Simulation summary

AlZr3N2 [P63/mmc], substitutional niobium on the zirconium site (6-fold site), sublattice concentration 1/24 by PBEsol → average DOS within approximately ±0.4 eV of the Fermi level 0.449 states/eV per atom
TaZrK2O6 [Fm-3m], substitutional hafnium on the zirconium site, sublattice concentration 1/4 by HSEsol → average DOS within approximately ±0.4 eV of the Fermi level 0.380 states/eV per atom
Mn2TiO6 [P-31m], (10-10) surface plane, 8.3 Å thick layer by r2SCAN (remark: not the ground state) → largest atomic spin magnetic moment 2.509 Bohr magnetons
fluorite-type Sn2Pt, substitutional palladium on the tin site, sublattice concentration 1/16 by HSE06 → average DOS within approximately ±0.4 eV of the Fermi level 0.298 states/eV per atom
Co2Pd [P-62m], (10-10) surface, 7.8 Å film by PBEsol → average DOS within approximately ±0.2 eV of the Fermi level 1.177 states/eV per atom, spin polarization near the Fermi level -77.07 %, largest atomic spin magnetic moment 2.004 Bohr magnetons
Ti3SiO [Cmcm], As substituting for Si, 1 in 6 by PBEsol → average DOS within approximately ±0.4 eV of the Fermi level 0.548 states/eV per atom
Sn2SiGe3 [I-4m2], (100) surface plane, 8.4 Å film with H-terminated surfaces by PBEsol → electron affinity χ 3.8 eV
cadmium cyanamide [R-3m], substitutional platinum on the cadmium site, sublattice concentration 1/16 by PBEsol (remark: doubtful) → calculated maximum gap around the Fermi energy 1.068 eV
InGe6Te8 [R-3], 2D sheet, 2-layer slab by HSE12s → calculated band gap E_g 0.0 eV
monoclinic Cu2SiS3 [Cc], (010) surface, 5.5 Å film by LDA → calculated band gap E_g 0.0 eV; vs observed: bulk Cu2SiS3 (Cc): band gap 2.56 eV (powder)
Sc6PTe3Se2 [C2/m], neutral Te vacancy (site 1 of 2), 36-atom cell by r2SCAN+SOC → average DOS within approximately ±0.4 eV of the Fermi level 0.497 states/eV per atom
PdFeLa2O6 [R-3], (11-20) surface plane, 11.3 Å thick layer by r2SCAN (remark: not the ground state) → net magnetization 0.4 μ_B/atom